DFT results

DFT (PBE) gives InSc2AlN4 [P2/m, #10] a mean atomic volume of 11.2 Å^3/atom.
DFT (PBEsol) predicts that α-Ga2O3 [R-3c, #167] has a calculated min. direct gap of 2.966 eV. In the lab, it shows a smallest direct gap of 5.3 eV (α (corundum)).
DFT (PBEsol) gives fluorite-type SiO2 an energy relative to the P3221 phase of 1120 meV/atom.
PET-OMat-S (machine-learned potential) gives MnFe7 [P2/m, #10] a formation energy of 0.02 eV/atom.
DFT (PBE) predicts that TaNbC [P3m1, #156] (-1.2% [1-100] uniaxial strain) has a D(E) averaged from about 0.4 eV below to about 0.4 eV above E_F of 0.368 states/eV per atom, an E(ε) − E(0) of 2.136 meV/atom and a uniaxial stress σ (positive in tension) of -3.936 GPa.
DFT (PBEsol) predicts that ZrAl3-type Pd3Tl [I4/mmm] (+1.5% biaxial strain in the (110) plane) has a mean atomic volume of 16.3 Å^3/atom.
rev-vdW-DF2 gives Sn2Si4C5Ge [P3m1, #156] (-2% (0001) biaxial strain) a mean atomic volume of 13.5 Å^3/atom.
DFT (r2SCAN) predicts that Cd2SnSe2Te [P3m1, #156] has a D(E) averaged from about 0.2 eV below to about 0.2 eV above E_F of 0.102 states/eV per atom.
DFT (PBEsol) gives MnCoNi6 [P4/mmm, #123] a mean atomic volume of 10.6 Å^3/atom.
PET-OMAD-S (machine-learned potential) gives cubic BaSnO3 [Pm-3m, #221] (-2.4% (110) biaxial strain) a mean atomic volume of 13.6 Å^3/atom. As measured, unstrained BaSnO3 (Pm-3m) has a volume of 13.87 Å³/atom (diffraction).
DFT (PBEsol) gives Fe2PBr [R-3m] (at 9 GPa) a magnetic moment of 0.48 μ_B/atom.
DFT (PBEsol) predicts that rhombohedral Sb [R-3m, #166] (+2.25% (11-20) biaxial strain) has an a of 4.372 Å, a c of 11.28 Å, a mass per unit volume of 6.620 g/cm3, a mean distance to the closest neighbouring atom of 2.918 Å, a shortest Sb–neighbor distance in the first coordination shell of 2.918 Å and a longest Sb bond length in the first coordination shell of 3.406 Å. Experimentally, unstrained Sb (R-3m) has a = 4.308, c = 11.274 Å (diffraction). Experimentally, unstrained Sb (α (rhombohedral), R-3m) has a density of 6.697 g/cm³ (299 K).
HSE06@PBE predicts that In2Al2BAs5 [Cm, #8] (-1% (001) biaxial strain) has a calculated min. direct gap of 1.071 eV.
LDA+U predicts that SbNbAs2F2 [P-6m2, #187] has a D(E) averaged from about 0.2 eV below to about 0.2 eV above E_F of 0.307 states/eV per atom.
DFT (LDA) predicts that a sheet of InGaSe2 has an a of 3.819 Å, a mean distance to the closest neighbouring atom of 2.527 Å and an out-of-plane distance between the outermost atoms of 5.043 Å.
DFT (LDA) gives GeGa2S4 [R-3m] a D(E) averaged from about 0.2 eV below to about 0.2 eV above E_F of 0.159 states/eV per atom.